First-principles data

intermetallic Ir₂NbAl in P4/mmm, tetragonal, temperature: 1600 by PET-MAD, by classical dynamics at 300 K → linear thermal expansion at 300 K in dynamics under a universal potential 7.7 10⁻⁶/K
delafossite CuRhO2 in R-3m by r2SCAN meta-GGA → bulk modulus 184 GPa
tin iridium selenide SnIrSe in Pbca, orthorhombic by r2SCAN meta-GGA → distance from the electrons' edge to the other spin's 0.00 eV, electrons' distance to the next band at their edge 0.19 eV, holes' least distance to the next band, among the states near their edge 0.14 eV, hole mass in the lightest direction 0.34 mₑ, hole mass in the heaviest direction 2.17 mₑ, distance from the holes' edge to the other spin's 0.00 eV
X2-yttrium orthosilicate in C2/c, monoclinic by HSE06 hybrid DFT → formation energy -3.52 eV/atom [expt.: formation enthalpy = -2868 kJ/mol (high-temperature drop solution calorimetry)]
barium niobium oxide Ba₃Nb₂O₇ in I4/mmm, tetragonal by HSE06 hybrid DFT → volume 14.9 Å³/atom
copper carbide Cu₈C in Fm-3m, cubic by r2SCAN meta-GGA → magnetic moment 0.00 μB/atom
tungsten hexaazide (W(N₃)₆) in P-3, trigonal, Liᵢ by the study of a defect (r²SCAN+rVV10, against HSE06's band edges) → defect's formation energy in mid-gap, under the growth that favours it -1.14 eV, interstitial's formation energy in mid-gap, from its element -3.14 eV
SrBi₂O(BO₃)₂ in P6₃/m, hexagonal by r2SCAN meta-GGA → elongation of the equilibrium shape 1, flatness of the equilibrium shape 2.84, share of the equilibrium shape on its main form of face 59 %, mean surface energy of the equilibrium shape 0.46 J/m², formation energy of a 5 nm particle -2.183 eV per atom, sphericity of the equilibrium shape 0.75
W3Mo5 in Pmm2 by r2SCAN meta-GGA → volume 15.7 Å³/atom
thorium germanide Th₅Ge₃ in P6₃/mcm, hexagonal, (10-12) surface plane by r²SCAN+rVV10 → work function 3.26 eV
intermetallic La₃Ni₃Zn in Cmcm, orthorhombic by DFT (PBEsol) → magnetic moment 0.00 μB/atom
vanadium sesquioxide (V₂O₃) in Ibca, orthorhombic by r²SCAN+U (remark: the magnetic order is undecided) → largest atomic moment 1.54 μB, magnetisation 0.00 T, lead of parallel spins over the best other order -1 meV per magnetic atom [expt.: V2O3 (phase not stated): ordered moment = 1.2 μB (for V, antiferromagnetic phase)]
vanadium iron silicide V₂FeSi in Ama2, orthorhombic by r2SCAN meta-GGA → magnetic moment 0.00 μB/atom
indium gallium oxide In₃GaO₆ in Ia-3, cubic, Alᵢ by a hydrogen-like model (on r²SCAN's band mass) (remark: a hydrogen-like estimate) → defect's donor level, below the conduction-band bottom 0.02 eV, defect's deepest level, from the nearer band edge 0.21 eV
sodium yttrium iodide NaYI₄ in P2/c, monoclinic, (100) surface plane by r2SCAN meta-GGA → ionization potential 6.94 eV
intermetallic ScTi₇Al₂₄ in P4/mmm, tetragonal by r2SCAN meta-GGA → formation energy -0.42 eV/atom